ordered In$_{0.75}$Ga$_{0.25}$P in P$\bar{4}$3m, #215 was studied in PBEsol, where its volume equals 24.0 Å³/atom.
Within r2SCAN+SOC, the Ba-Mg-Au-In compound BaMgAu$_2$In$_2$ in P$\bar{3}$m1, #164 is found to have a volume of 25.8 Å³/atom.
Within r²SCAN, Li2Ni4AsP3 in Amm2 is found to have a volume of 13.3 Å³/atom.
Within PBEsol, hafnium niobium nitride (HfNb$_2$N$_3$) in P$\bar{6}$m2, #187 is found to have a density of states within about 0.4 eV of the Fermi level of 0.284 states/eV per atom, a shear modulus (Hill average) of 187.9 GPa, a Young's modulus (Hill average) of 470.8 GPa, an elastic constant C11 of 578.9 GPa, an elastic constant C12 of 200.3 GPa and an elastic constant C13 of 165.4 GPa.
Ba$_2$N$_2$Cl in C2/c, #15 was studied in PBEsol, where its density of states within about 0.2 eV of the Fermi level equals 0.455 states/eV per atom.
the Nb-Ag compound Nb$_5$Ag in Cmmm, #65 (-3% uniaxial strain parallel to [100]) was studied in HSE06 (remark: without LO-TO splitting), where its highest zone-center phonon frequency equals 239 cm-1.
MgMoTeO$_6$ in P312, #149 was studied in LDA+U, where its volume equals 11.5 Å³/atom. As measured, MgMoTeO6 (P21212) has a volume of 13.12 Å³/atom (296 K, diffraction).
Within LDA, Bi4Al3GaO12 in P-1 is found to have a mean electron effective mass of 0.73 m_e.
Hf2Ti2O in P4/mmm (+1% uniaxial strain along [110]) was studied in rSCAN, where its volume equals 16.1 Å³/atom.
Within BLYP, YAlO$_2$S in P4mm, #99 is found to have an elastic constant C33 of 175.2 GPa, an elastic constant C44 of 47.20 GPa, a Poisson's ratio (Hill average) of 0.253, a longitudinal speed of sound in a polycrystal of 7.104 km/s, a transverse speed of sound in a polycrystal of 4.086 km/s and an elastic Debye temperature of 543.6 K.
NiPtSb2 in P-3m1 was studied in HSEsol (remark: without LO-TO splitting), where its highest zone-center phonon frequency equals 242 cm-1.
Within PBEsol, the V-Cu compound V$_3$Cu in Pm$\bar{3}$n, #223 is found to have a volume of 12.5 Å³/atom.
Within HSE06+D3(BJ), ZrHfSe2Te2 in P2/m (on the lattice of ZrTiSe2Te2) is found to have a density of states within about 0.2 eV of the Fermi level of 0.128 states/eV per atom.
lanthanum silver oxide (La$_2$Ag$_2$O$_5$) in C2/m, #12 (-4.5% isotropic strain within the (100) plane) was studied in r²SCAN, where its lowest optical phonon at the zone centre (negative if imaginary) equals 63.43 cm⁻¹.
In5GaP2Bi4 in C2 was studied in r²SCAN, where its calculated band gap equals 0.00 eV.
the La-Ga-Al compound LaGa$_2$Al$_2$ in I4/mmm, #139 was studied in SCAN, where its density of states within about 0.2 eV of the Fermi level equals 0.416 states/eV per atom.
Within PBEsol, Li$_3$Rh$_6$SiGe$_2$ in Immm, #71 is found to have a bulk modulus of 197 GPa.
Within r2SCAN+D3(BJ), ordered In$_{0.25}$Ga$_{0.75}$Se$_{0.875}$S$_{0.125}$ in P3m1, #156 (+0.5% isotropic strain within the (0001) plane) is found to have an energy relative to the unstrained cell of 0.447 meV/atom and a mean in-plane stress, positive in tension of 0.561 GPa.
IrRhPt10 in C2/m was studied in PBEsol, where its volume equals 14.8 Å³/atom.
Within PET-OMat-S (machine-learned potential), calcium magnesium copper arsenide (Ca$_3$Mg$_2$Cu$_2$As$_4$) in P$\bar{3}$m1, #164 is found to have an elastic constant C44 of 36.95 GPa, a Poisson's ratio (Hill average) of 0.216, a longitudinal speed of sound in a polycrystal of 5.134 km/s, a transverse speed of sound in a polycrystal of 3.091 km/s and an elastic Debye temperature of 364.9 K.
Cu$_2$CdSiSe$_2$Te$_2$ in C2, #5 was studied in HLE16, where its calculated band gap equals 1.23 eV.
Within PET-OMAD-S (machine-learned potential), Be2Si2Bi3Sb in C2 (remark: without LO-TO splitting) is found to have a highest zone-center phonon frequency of 482 cm-1.
Within HSE06, Ga in R$\bar{3}$m, #166 is found to have a volume of 22.2 Å³/atom. Measurements on Ga (Cmcm) find a volume of 18.63 Å³/atom (220 K, diffraction).
Within LDA, GaBNAs in P$\bar{6}$m2, #187 is found to have a volume of 15.5 Å³/atom.